Computed values

Crystal; Symmetry; Case; Functional; Remark; Result; lab value
ordered In0.5Ga0.5AlO3; Cm, monoclinic; -3% (010) biaxial strain, out-of-plane dimension fixed; HSE06; -; calculated minimum direct band gap 5.298 eV; -
Co2RhRu; P3m1, trigonal; (0001) plane strained biaxially by +0.75%; PW91; -; "DOS near E_F (about ±0.2 eV) 1.059 states/eV per atom; avg. Fermi velocity v_F 3.626 10⁵ m/s; degree of spin polarisation around E_F -9.50 %; largest on-site spin moment 1.690 μ_B"; -
Cr2Mo3B; P4132, cubic; -; PBE; -; formation energy per atom 0.14 eV atom⁻¹; -
ScTaO4; I41/a; -; revTPSS; doubtful: it includes the strain energy of another functional's geometry; formation energy per atom -3.12 eV atom⁻¹; -
LiNbCl6 (lithium hexachloroniobate); R-3, rhombohedral; -; PBEsol; -; calculated bandgap energy 2.05 eV; -
ordered Si0.5Ge0.375Sn0.125; P3m1, trigonal; -; optB88-vdW; -; calculated bandgap energy 0.00 eV; -
EuSnO2S; P4/mmm; -; MACE-MPA-0 (machine-learned potential); -; compression modulus 92 GPa; -
Sr2NI (strontium nitride iodide); R-3m, rhombohedral; with the lattice vectors of Ba2NI; PBEsol; -; "nearest-neighbor distance averaged over all atoms 2.988 Å; average distance from the Sr site to its 3 nearest neighbors 2.757 Å"; -
ordered ZnTe0.25Se0.75; P-43m, cubic; -; MACE-MPA-0 (machine-learned potential); -; volume per atom 25.3 Å3/atom; -
ordered Ge0.5Si0.5O2; C2221, orthorhombic; -; revPBE+D3; -; volume per atom 13.3 Å3/atom; -
CrSBr (chromium thiobromide); Pmmn, orthorhombic; +1.6% axial strain along [001] at fixed cross-section; rev-vdW-DF2; -; "largest on-site spin moment 2.887 μ_B; strain energy per atom 0.238 meV/atom; uniaxial stress (tension positive) 0.345 GPa"; CrSBr (Pmmn): ordered moment 3.09 μB (for Cr, at 1.8 K, by neutron diffraction, on a powder)
LiVP3O10H; C2; -; PBE; -; magnetic moment per atom 0.12 Bohr magnetons per atom; -
ZnSiN2 (zinc silicon nitride); R3m, rhombohedral; -; mBJ; -; directional harmonic mean hole mass ⟨1/m_h*⟩⁻¹ 0.782 m_0; -
Hf2TiVO8; C2/m; -0.8% biaxial strain in the (001) plane; PBE; -; magnetic moment per atom 0.08 Bohr magnetons per atom; -
NiAs-type BaO; P63/mmc; +1% biaxial strain in the (0001) plane; PBE; -; "lowest Γ-point phonon frequency excluding acoustic modes (imaginary reported as negative) 71.76 cm^-1; mean electronic dielectric constant ε_∞ 4.474; zero-frequency electronic refractive index (directional average) 2.115; signed birefringence (n_ε − n_ω) 0.048"; unstrained BaO (Fm-3m): electronic permittivity 3.9 (square of refractive index), refractive index 1.98 (at 589.3 nm, 293 K)
BiAg2Au; P-6m2, hexagonal; -; r2SCAN; -; formation energy per atom 0.17 eV atom⁻¹; -
AlNO4; P3221; -; HSE06; -; calculated minimum direct band gap 7.548 eV; -
Pb4C3Ge; R3m, rhombohedral; -; LDA; -; volume per atom 21.4 Å3/atom; -
MgSiAs2O8; Amm2, orthorhombic; +2% uniaxial strain parallel to [010]; GW (G₀W₀@PBE); -; calculated bandgap energy 4.64 eV; -
ordered Ta0.5Nb0.5Al3; C2/m, monoclinic; -; LDA; doubtful: it includes the strain energy of another functional's geometry; formation energy per atom -0.38 eV atom⁻¹; -
FeBr3; R-3; -; r²SCAN+rVV10; -; largest on-site spin moment 3.905 μ_B; ordered moment 4.9 μB (single crystal, for Fe, 4.8 K, single-crystal neutron diffraction)
ordered Cd0.25Zn0.75; Pmm2, orthorhombic; +1.6% axial strain along [010] at fixed cross-section; PBE; -; "DOS near E_F (about ±0.2 eV) 0.282 states/eV per atom; avg. Fermi velocity v_F 10.87 10⁵ m/s; strain energy per atom 1.499 meV/atom; uniaxial stress (tension positive) 2.050 GPa"; -
MoZrHf2N4; P3m1, trigonal; (0001) plane strained biaxially by +1%; r²SCAN+rVV10; -; DOS near E_F (about ±0.2 eV) 0.348 states/eV per atom; -
ordered HfS0.5Se1.5; P3m1, trigonal; -; LDA; doubtful: the gap is so narrow that the bands may be crossed or inverted; calculated minimum direct band gap 1.072 eV; HfS0.5Se1.5 (alloy, P-3m1): band gap 1.35 eV (300 K, optical absorption edge)
Cd2SiO4 (cadmium orthosilicate); I4/mmm, tetragonal; -; PBE; without LO-TO splitting; highest-frequency Γ mode without LO–TO splitting 746 cm^-1; -
Ti2ZrBa3O9; Cmmm, orthorhombic; -; PBE; -; "cell parameter a 5.788 Å; b-axis length 17.36 Å; c lattice constant 4.123 Å; density 5.955 g/cc; nearest-neighbor distance averaged over all atoms 2.177 Å; min. O–1NN distance 1.979 Å"; -
Li3OCl; Pm-3m; -; PBEsol; -; volume per atom 11.3 Å3/atom; -
PtFeCo3Ni3; P4mm; -; LDA; doubtful: it includes the strain energy of another functional's geometry; formation energy per atom 0.03 eV atom⁻¹; -
TiWTa; P3m1, trigonal; -; r2SCAN; doubtful: it includes the strain energy of another functional's geometry; formation energy per atom 0.33 eV atom⁻¹; -
CdBeSSe; P3m1; -; RPBE; -; volume per atom 22.2 Å3/atom; -
CdPbS2; P3m1, trigonal; -; PBEsol; -; volume per atom 22.5 Å3/atom; -
Mg2CdZnO4; C2; -; PBE+D3(BJ); doubtful: it includes the strain energy of another functional's geometry; total-energy difference E − E(ordered R-3m) 14.43 meV/atom; -